With PBE0@PBE, we obtain for ordered Hf0.75Zr0.25O2 (space group #65) a calculated energy gap of 6.1 eV. Calculations on tetragonal perovskite PbTiO3 with GW (G0W0 from PBE) yield a calculated energy gap of 3.3 eV. With r2SCAN, we obtain for ZnTiRh2 (space group Fm-3m) a calculated energy gap of 0.0 eV. Calculations on ZnSnO2 (space group #11) (9 GPa) with PBE+D3(BJ) yield a calculated energy gap of 0.4 eV. Calculations on ScIn2AlN4 (space group #69) with PBE0 yield a calculated energy gap of 2.7 eV. With HSE06@PBE, we obtain for Ga2AlN3 (space group P3m1) (at 16 GPa) a calculated energy gap of 4.3 eV. Measurements on Ga2AlN3 (alloy, P63mc) find a band gap of 4.09 eV (film, photoluminescence peak). Calculations on TlTi5S8 (space group C2/m) (-2.4% biaxial strain in the (001) plane) with r2SCAN yield a calculated energy gap of 0.0 eV. Calculations on InGa2Al2As5 (space group #8) with r2SCAN yield a calculated energy gap of 1.0 eV. Calculations on pyrite-type ZnSe2 with LDA yield a calculated energy gap of 0.6 eV. Calculations on InGa2AlSe4 (space group #156) ((0001) in-plane biaxial strain of +2%, no out-of-plane cell relaxation) with HSE06@PBE yield a calculated energy gap of 1.2 eV. With PBE, we obtain for AsNbO4 (space group #52) a calculated energy gap of 2.5 eV. Calculations on NaP (space group #123) with PBEsol yield a calculated energy gap of 0.0 eV. With PBE, we obtain for W3Fe (space group #166) a calculated energy gap of 0.0 eV. Calculations on TeO2 (space group P43212) with HSE06@PBE yield a calculated energy gap of 4.0 eV. Experimentally, it has a band gap of 3.69 eV (powder, 295 K, diffuse reflectance). Calculations on InGaSe2Te (space group R3m) (at 2 GPa) with LDA yield a calculated energy gap of 0.0 eV. Calculations on ordered Sn0.5Ge0.5O2 (space group #31) with HSE06@PBE yield a calculated energy gap of 2.4 eV. Calculations on YScIn2N4 (space group #8) with vdW-DF-cx yield a calculated energy gap of 1.1 eV. Calculations on ordered Si0.5Sn0.5 (space group #186) with LDA (remark: doubtful: the gap is so narrow that the bands may be crossed or inverted) yield a calculated energy gap of 0.1 eV. Calculations on GeSi2O6 (space group C2) with r2SCAN yield a calculated energy gap of 5.6 eV. With HSE06@PBE, we obtain for PbSiAsSb (space group #160) a calculated energy gap of 0.6 eV. Calculations on Ba2SrTi3O9 (space group #6) with LDA yield a calculated energy gap of 1.9 eV. With PBE, we obtain for Mg2HgS2Se (space group #8) (in the Cd2HgS2Se lattice) a calculated energy gap of 1.2 eV. With PBE, we obtain for LaCr2BO6 (space group #155) (+0.75% shear deformation between [1-100] and [0001]) a calculated energy gap of 1.4 eV. With r2SCAN, we obtain for ordered In0.5Sc0.5N (space group #156) a calculated energy gap of 1.8 eV.